Simulation summary

Formula	Space group	Method	Cell volume per atom [Å³/atom]	experimental value
thallium indium diselenide	I-42d	r²SCAN+rVV10	30	TlInSe2 (I4/mcm): volume 27.77 Å³/atom (diffraction)
MgZrNi3ZnSb3	Cm	r²SCAN+rVV10	18	-